Crystal & Symmetry & System & observed & Functional & Remark & Result \\
\hline
magnesium zinc oxide (Mg$_{5}$ZnO$_{6}$) & Cm & - & - & DFT-HSE06 & - & calculated widest gap near the Fermi level 4.399 eV; calculated gap between filled and empty levels 4.399 eV \\
cinnabar-type mercuric telluride & - & - & HgTe (phase not stated): band gap 0.0 eV (zero-gap material) & PBEsol+D3 & - & calculated widest gap near the Fermi level 0.393 eV; calculated gap between filled and empty levels 0.393 eV \\
Ge3 N8 Si2 Sn1 & Pm & neutral vacant N site (VN) (site 2 of 8), 28 atoms per supercell & - & PBE+D3(BJ) & - & calculated widest gap near the Fermi level 0.657 eV; calculated gap between filled and empty levels 0.000 eV \\
indium gallium aluminum phosphide (In$_{2}$Ga$_{2}$AlP$_{5}$) & Cm & Mg-on-In substitution (MgIn) (site 1 of 2), site fraction 1/6 & - & DFT-r2SCAN & - & calculated widest gap near the Fermi level 1.817 eV; calculated gap between filled and empty levels 0.000 eV \\
hafnium zirconium oxide (HfZr$_{3}$O$_{8}$) & I$\bar{4}$2m & - & - & HSEsol & - & calculated widest gap near the Fermi level 5.764 eV; calculated gap between filled and empty levels 5.764 eV \\
monoclinic yttrium(III) oxide & C2/m & neutral vacant O site (VO) (site 3 of 5), 30 atoms per supercell & undoped Y2O3 (Ia-3): band gap 5.7 eV & HSEsol & - & calculated widest gap near the Fermi level 3.500 eV; calculated gap between filled and empty levels 1.683 eV \\
Cd1 Mg3 S3 Te1 & P3m1 & - & - & HSE06@PBE & - & calculated widest gap near the Fermi level 1.747 eV; calculated gap between filled and empty levels 1.747 eV \\
cadmium(II) telluride & P3m1 & - & CdTe (F-43m): band gap 1.45 eV (298 K) & DFT-PBE & - & calculated widest gap near the Fermi level 0.610 eV; calculated gap between filled and empty levels 0.610 eV \\
CuAu-ordered Ga$_{2}$PAs & - & Sb-on-As substitution (SbAs), site fraction 1/8 & undoped Ga2PAs (alloy, F-43m): band gap 2.0 eV (300 K) & HSE06@PBE & - & calculated widest gap near the Fermi level 1.613 eV; calculated gap between filled and empty levels 1.613 eV \\
rutile germanium oxide & P4$_{2}$/mnm & P-on-O substitution (PO), site fraction 1/16 & undoped GeO2 (rutile, P42/mnm): band gap 4.68 eV (10 K, optical absorption) & BLYP & - & calculated widest gap near the Fermi level 0.495 eV; calculated gap between filled and empty levels 0.000 eV \\
Ge1 N8 Si5 & Pm & O-on-N substitution (ON) (site 6 of 8), site fraction 1/16 & - & DFT-PBE & - & calculated widest gap near the Fermi level 3.381 eV; calculated gap between filled and empty levels 0.000 eV \\
boron monophosphide & - & S-on-P substitution (SP) in a sheet, site fraction 1/16 & - & MS2 & doubtful & calculated widest gap near the Fermi level 1.138 eV \\
yttrium scandium indium nitride (Y$_{2}$Sc$_{2}$InN$_{5}$) & R3m & neutral vacant Sc site (VSc) (site 1 of 2), 30 atoms per supercell & - & DFT-r2SCAN & doubtful: the moment doesn't fit the electron count, so bands are partly filled on this k-mesh & calculated widest gap near the Fermi level 1.366 eV; calculated gap between filled and empty levels 0.000 eV \\
Mo1 S3 Se1 W1 & P3m1 & - & - & PBE0@PBE & - & calculated widest gap near the Fermi level 1.895 eV; calculated gap between filled and empty levels 1.895 eV \\
calcium sulphate & Pmn2$_{1}$ & neutral vacant Ca site (VCa), 24 atoms per supercell & - & HSEsol & - & calculated widest gap near the Fermi level 6.665 eV; calculated gap between filled and empty levels 0.000 eV; net spin moment of the cell 2 μB; largest spin moment on one atom 0.360 μB \\
O4 Se1 V1 & P2$_{1}$/c & - & - & optB88-vdW & doubtful & calculated widest gap near the Fermi level 1.379 eV \\
MoSSe & P-3m1 & neutral Se-on-Mo antisite, 24-atom cell & MoSSe (P3m1): band gap 1.96 eV (film, 1 layer, 13 K, scanning tunnelling spectroscopy) & PBE0 & doubtful & calculated widest gap near the Fermi level 1.185 eV \\
Mo1 Se2 Te2 W1 & P$\bar{6}$m2 & Sb-on-Se substitution (SbSe), 12.5% Sb substitution & - & DFT-r2SCAN & - & calculated widest gap near the Fermi level 0.595 eV; calculated gap between filled and empty levels 0.000 eV \\
magnesium zinc oxide (MgZn$_{3}$O$_{4}$) & P3m1 & - & MgZn3O4 (alloy, P63mc): band gap 3.83 eV (film, optical absorption) & DFT-PBEsol & - & calculated widest gap near the Fermi level 0.974 eV; calculated gap between filled and empty levels 0.974 eV \\
wurtzite MgTe & P63mc & under -0.5% of biaxial strain in the (0001) plane & unstrained MgTe (β, wurtzite, P63mc): band gap 3.49 eV (direct) & DFT-HSE06 & - & calculated widest gap near the Fermi level 3.198 eV; calculated gap between filled and empty levels 3.198 eV \\
Hf1 S2 Se2 Sn1 & P3m1 & F-on-S substitution (FS) (next to 3 Hf), site fraction 1/8 & - & r2SCAN+D3(BJ) & - & calculated widest gap near the Fermi level 1.015 eV; calculated gap between filled and empty levels 0.000 eV \\
GeBi3SbTe7 & P3m1 & I substituting for Te (site 6 of 7), 1 in 21 & - & DFT (LDA) & - & calculated widest gap near the Fermi level 0.278 eV; calculated gap between filled and empty levels 0.000 eV \\
HfSi2N4 & Cc & - & - & HSE06@PBE & - & calculated widest gap near the Fermi level 3.143 eV; calculated gap between filled and empty levels 3.143 eV \\
Al2 As1 P1 & P$\bar{4}$m2 & neutral interstitial O (O$_{\mathrm{i}}$), 32 atoms per supercell & - & PBEsol+D3(BJ) & - & calculated widest gap near the Fermi level 1.308 eV; calculated gap between filled and empty levels 1.308 eV \\
potassium lithium telluride (KLiTe) & P4/nmm & (001) biaxial strain, ε$_{∥}$ = +1.5% & - & DFT-HSE06 & - & calculated widest gap near the Fermi level 3.347 eV; calculated gap between filled and empty levels 3.347 eV \\
indium gallium aluminum nitride (In$_{2}$GaAlN$_{4}$) & I$\bar{4}$ & Si-on-Ga substitution (SiGa), site fraction 1/4 & - & DFT-r2SCAN & - & calculated widest gap near the Fermi level 1.414 eV; calculated gap between filled and empty levels 0.000 eV \\
indium gallium aluminum sulfide (InGa$_{2}$AlS$_{6}$) & R3 & neutral vacant S site (VS) (site 2 of 2), 30 atoms per supercell & - & HSE06@PBE & - & calculated widest gap near the Fermi level 1.803 eV; calculated gap between filled and empty levels 1.803 eV \\
Mg2 S1 Se3 Zn2 & P3m1 & - & - & DFT-PBEsol & - & calculated widest gap near the Fermi level 1.779 eV; calculated gap between filled and empty levels 1.779 eV \\
S2 Te3 Zn5 & Cm & neutral antisite Zn on the Te sublattice (ZnTe) (site 3 of 3), 30 atoms per supercell & - & HSE06@PBE & - & calculated widest gap near the Fermi level 1.078 eV; calculated gap between filled and empty levels 1.078 eV \\
magnesium cadmium zinc oxide (MgCdZn$_{4}$O$_{6}$) & P3m1 & - & - & DFT-PBEsol & - & calculated widest gap near the Fermi level 0.268 eV; calculated gap between filled and empty levels 0.268 eV \\
intermetallic ZrTiPt$_{2}$Sn$_{2}$ & R3m & neutral antisite Pt on the Ti sublattice (PtTi), 24 atoms per supercell & - & DFT-HSE06 & - & calculated widest gap near the Fermi level 0.720 eV; calculated gap between filled and empty levels 0.080 eV \\
elemental silicon & - & - & band gap 1.11 eV (cubic) & HSE06@PBE & - & calculated widest gap near the Fermi level 1.258 eV; calculated gap between filled and empty levels 1.258 eV \\